Simulation summary

HSEsol predicts that a thin (101)-oriented layer of RbInTe₂ (thickness ≈ 8 Å, Au substituted for the outermost Rb) has an E_vac − E_CBM of 3.9 eV.

DFT-PBE gives a nanosheet of lead iodide an E_vac − E_CBM of 3.8 eV.

Measurements on HfO2 (phase not stated) find an electron affinity of 2.5 eV. DFT-r2SCAN predicts that a nanosheet of hafnium oxide (space group P3̄m1) (2-layer) has an E_vac − E_CBM of 3.0 eV.

As measured, the (110) surface of GaP (F-43m) has an electron affinity of 3.74 eV ((110) face, photoemission ionisation energy less the band gap). DFT-PBE predicts that the (110) face of gallium phosphide (3.9 Å thick) has an E_vac − E_CBM of 3.7 eV.

DFT-PBEsol predicts that the (0001) face of ilmenite-type lithium tantalate (space group R3̄) (14.5 Å thick) has an E_vac − E_CBM of 2.4 eV.

SCAN predicts that the (110) surface of RbNaClI (space group P4mm) (12.9 Å film) has an E_vac − E_CBM of 1.5 eV.

Experiment gives BN (cubic, F-43m) an electron affinity of -0.3 eV. DFT (LDA) predicts that a nanosheet of rhombohedral boron nitride (2-layer) (remark: doubtful) has an E_vac − E_CBM of 1.7 eV.

DFT (LDA) gives a nanosheet of GaTeCl (space group Pnnm) (2-layer) an E_vac − E_CBM of 4.3 eV.

HSEsol gives the (11-20) surface of Al2PAs (space group R3m) (11.9 Å film) an E_vac − E_CBM of 4.2 eV.

DFT-PBE predicts that a nanosheet of Pt₂Se₃Te (remark: doubtful) has an E_vac − E_CBM of 5.0 eV.

WC predicts that the (010) surface of Ge2N2O (space group Cmc21) (5.8 Å film) has an E_vac − E_CBM of 5.0 eV.

DFT-PBE predicts that the (110) face of chalcopyrite silver gallium sulfide (space group I4̄2d) (8.2 Å thick) has an E_vac − E_CBM of 4.3 eV.

Experimentally, ZnSnP2 (chalcopyrite, I-42d) has an electron affinity of 4.25 eV. PBE0@PBE gives the (110) surface of chalcopyrite ZnSnP2 (space group I-42d) (6.0 Å film) an E_vac − E_CBM of 4.7 eV.

HSE06@PBE gives the (112̄0) face of Sn₂GeSeTe₂ (space group P3m1) (8.7 Å thick) an E_vac − E_CBM of 3.9 eV.

DFT-r2SCAN predicts that the (110) face of WSiO₄ (space group I4₁md) (4.3 Å thick) has an E_vac − E_CBM of 5.1 eV.

PBE0@PBE predicts that the (112̄0) face of Al₂CS (space group R3m) (6.9 Å thick) has an E_vac − E_CBM of 3.1 eV.